First-principles data

fergusonite LaNbO₄ / PBE+D3 / calculated minimum direct band gap 3.93 eV [observed: optical gap 4.35 eV (from a fit that allows for excitons, at an unstated temperature, by diffuse reflectance, on a powder)]
Li4GeS4 (Pnma) / revPBE+D3 / calculated minimum direct band gap 2.50 eV [observed: band gap 4.13 eV (orthorhombic)]
cubic perovskite CsCaCl3 (Pm-3m) / B3LYP / calculated minimum direct band gap 7.10 eV
tetragonal BaTiO₃, on the r2SCAN structure / r2SCANh / calculated minimum direct band gap 3.52 eV [observed: smallest direct gap 3.13 eV (tetragonal, single crystal, 298 K, from k^2 extrapolation, optical absorption edge)]
BaCuB2O5 (C2) / HSE06 / calculated minimum direct band gap 4.25 eV
Tl6SI4 (P4/mnc), on the r2SCAN+rVV10 structure / CAM-B3LYP / calculated minimum direct band gap 4.41 eV [observed: band gap 2.04 eV (direct)]
Zn₂MoO₄(SeO₃) (P2₁) / BLYP (remark: it relaxed far from the starting structure) / calculated minimum direct band gap 3.77 eV
Ag5IO6 (R-3c), on the r2SCAN structure / HSE06 with spin-orbit coupling / calculated minimum direct band gap 1.17 eV [observed: band gap 1.4 eV (optical)]
α-Bi2O3 (P21/c) / PBE / calculated minimum direct band gap 2.52 eV [observed: Bi2O3 (β, tetragonal, P-421c): band gap 2.58 eV]
K₃B₆O₁₀Cl (R3m) / r2SCAN / calculated minimum direct band gap 6.11 eV
cubic BAs, on the r2SCAN structure / G0W0 from r2SCAN / calculated minimum direct band gap 4.29 eV [observed: smallest direct gap 4.12 eV (298 K, ellipsometry)]
Ir₂S₃ (Pbcn) / HSE06 / calculated minimum direct band gap 1.87 eV